{"compound": "AlCu2OSe3Tl", "space_group": "#1", "method": "SevenNet-0 (machine-learned potential)", "volume [Å³/atom]": 20.9}
{"compound": "B3Ba4LiN6", "space_group": "#229", "method": "HSE06 hybrid DFT", "volume [Å³/atom]": 17.2}
{"compound": "Ba3CaSe4", "space_group": "#65", "method": "mBEEF", "volume [Å³/atom]": 34.6}
{"compound": "Hg5Se4Te", "space_group": "#160", "method": "vdW-DF", "volume [Å³/atom]": 33.8}
{"compound": "Cd3In4Mg4Zn", "space_group": "#215", "method": "DFT-LDA", "volume [Å³/atom]": 22.8}
{"compound": "FO3SeY", "space_group": "#11", "system": "uniaxial [100] strain of +0.75%", "method": "DFT (PBEsol)", "volume [Å³/atom]": 16.5}
{"compound": "GeV3", "space_group": "#123", "method": "HISS", "volume [Å³/atom]": 13.0, "experiment": "GeV3 (Pm-3n): volume 13.69 Å³/atom (diffraction)"}
{"compound": "NaLaIn2Cl6", "space_group": "R3", "method": "PET-MAD-S 1.6 (machine-learned potential)", "volume [Å³/atom]": 31.9}
{"compound": "C2CaNi", "space_group": "#38", "method": "vdW-DF3-opt1", "volume [Å³/atom]": 12.2}
{"compound": "NbRe4", "space_group": "#139", "method": "r²SCAN+SOC", "volume [Å³/atom]": 15.4}
{"compound": "AsNaSe2", "space_group": "#160", "method": "PET-OMAD-S (machine-learned potential)", "volume [Å³/atom]": 23.0, "experiment": "AsNaSe2 (Pc): volume 25.47 Å³/atom (100 K, diffraction)"}
{"compound": "SnY", "space_group": "#63", "method": "SevenNet-l3i5 (machine-learned potential)", "volume [Å³/atom]": 27.8}